DFT-LDA run on MgMn2Rh3 [P4/mmm], (101) surface, 11.4 Å film (remark: doubtful: it includes the strain energy of another functional's geometry) finished: specific surface energy = 2.46 J m⁻²
MACE-MPA-0 (machine-learned potential) run on TaNb₄Ti₂C₇ [R3̄m, no. 166] finished: elastic stiffness c44 = 217.5 GPa, Hill-averaged Poisson ratio = 0.248
GGA-PBEsol run on Mg₂YPd₄Al [R3̄m, no. 166] finished: atomic volume = 16.6 A^3/atom
HSEsol run on Y₈FeGa₂ [C2/m, no. 12], (110) face, 4.8 Å slab finished: work function Φ = 2.94 eV
r2SCAN meta-GGA run on Ba₄Mg₅La [P4/mmm, no. 123], neutral barium-on-lanthanum antisite (Ba_La), supercell of 40 atoms finished: average displacement of first-nearest-neighbor atoms away from the defect site = 0.175 Å, largest displacement of a host atom = 0.175 Å
SOGGA run on MgZr2Ti [P4/mmm], neutral Zr-on-Ti antisite, 36-atom cell, from the pure elements (remark: doubtful: it includes the strain energy of another functional's geometry) finished: defect formation enthalpy ΔH_f = 0.07 eV
r2SCAN meta-GGA run on ordered Ta₀.₅Nb₀.₅C [R3̄m, no. 166] finished: DOS within ~0.4 eV of E_F = 0.329 states/eV per atom
optB88-vdW run on Hf3CN2 [P4/mmm] finished: DOS within ~0.4 eV of E_F = 0.250 states/eV per atom
GGA-PBEsol run on La3W2N6 [I4/mmm], neutral La vacancy (9-fold site), 33-atom cell finished: DOS within ~0.4 eV of E_F = 0.306 states/eV per atom
HSE06 hybrid DFT run on CoPtNi₂Al₄ [P4mm, no. 99], (110) face, 6.1 Å slab finished: net magnetization = 0.19 μB/atom
r2SCAN meta-GGA run on PtNiCu₂ [I4/mmm, no. 139], substitutional zinc impurity at the nickel site (Zn_Ni), 1/8 substitution finished: substitution energy = -1.09 eV
SCAN+rVV10 run on NiSeO₄ [Cmcm, no. 63], substitutional sulfur impurity at the selenium site (S_Se), 1/6 substitution finished: net spin magnetisation per cell = 12 μ_B, highest spin magnetic moment among all atomic sites = 1.719 μ_B
HSE06 hybrid DFT run on MgRhSi₂ [Cmcm, no. 63], neutral vacant silicon site (Va_Si), supercell of 32 atoms finished: DOS within ~0.4 eV of E_F = 0.232 states/eV per atom
HISS run on BaAgBiSe₃ [P2₁/m, no. 11] finished: computed electronic band gap = 1.79 eV
SevenNet-l3i5 (machine-learned potential) run on Al₂Si₂O₇ [P2₁/c, no. 14] (remark: without LO-TO splitting) finished: maximum zone-center phonon frequency (no LO-TO splitting) = 1173 cm⁻¹
GGA-PBEsol run on RhPd₂In₆ [P3̄m1, no. 164], (0001) face, 10.8 Å slab finished: specific surface energy = 0.85 J m⁻²
mBEEF run on beta′-LiNiPO₄ finished: highest spin magnetic moment among all atomic sites = 1.727 μ_B [observed: LiNiPO4 (olivine, Pnma): ordered moment 2.2 μB (for Ni)]
WC run on CaMgIn [P4/nmm, no. 129] (remark: doubtful) finished: DOS within ~0.2 eV of E_F = 0.438 states/eV per atom
r2SCAN meta-GGA run on ordered AlP₀.₅As₀.₅ [P6̄m2, no. 187] finished: lowest zone-center optical phonon frequency (negative if imaginary) = 169.9 cm⁻¹
BEEF-vdW run on NiBi [Cmcm], Fe substituting for Ni, 1 in 12 finished: DOS within ~0.4 eV of E_F = 0.700 states/eV per atom, degree of spin polarisation around E_F = -12.90 %, net spin magnetisation per cell = 2.758 μ_B, highest spin magnetic moment among all atomic sites = 2.502 μ_B
GGA-PBEsol run on W₅Mo [C2/m, no. 12], (100) face, 9.5 Å slab (remark: doubtful: this method may have relaxed the cell to another structure than the given one) finished: DOS within ~0.2 eV of E_F = 1.019 states/eV per atom
PBEsol+SOC run on BaMg₂S₃ [Immm, no. 71] finished: computed largest spacing between adjacent energy levels near the Fermi level = 1.888 eV, computed E_LUMO − E_HOMO = 1.888 eV
r2SCAN meta-GGA run on In₆Ga₂P₃As₅ [P1, no. 1] finished: a-axis lattice constant = 4.179 Å, b lattice parameter = 7.247 Å, c lattice constant = 14.53 Å
r2SCAN meta-GGA run on AuCu4Mg2Zn2 [Imm2] finished: DOS within ~0.4 eV of E_F = 0.274 states/eV per atom, AuCu₄Zn₄–AuCu₄Mg₄ mixing energy (I4/mmm endmembers as reference) = -13.61 meV per atom
GGA-PBEsol run on La₈PtAu₂ [C2/m, no. 12] finished: E_form = -0.48 eV/atom
HSE06 hybrid DFT run on Ga₉Al₁₇PbP₁₈As₉ [Imm2, no. 44] finished: computed largest spacing between adjacent energy levels near the Fermi level = 1.054 eV, highest spin magnetic moment among all atomic sites = 0.134 μ_B
optB88-vdW run on NbSi [P213], (001) surface, 10.0 Å film finished: DOS within ~0.2 eV of E_F = 0.603 states/eV per atom
PET-OMat-S (machine-learned potential) run on MnPd3PtZn3 [Pmmm] finished: transverse sound velocity v_t of the polycrystalline aggregate = 2.205 km s⁻¹, θ_D from elastic constants = 301.1 K
GGA-PBEsol run on ZrTiSiGe [Pm] finished: atomic volume = 16.5 A^3/atom
GGA-PBEsol run on La₂O₃ [R3̄c, no. 167] finished: E_form = -3.41 eV/atom [observed: La2O3 (A-type, P-3m1): formation enthalpy -1794 kJ/mol]
vdW-DF3-opt2 run on Y₆In₅Ga [Cmmm, no. 65], (100) face, 7.8 Å slab finished: computed electronic band gap = 0.00 eV
HSE06 hybrid DFT run on V₄AuSiC₂ [P6̄m2, no. 187] finished: DOS within ~0.2 eV of E_F = 0.466 states/eV per atom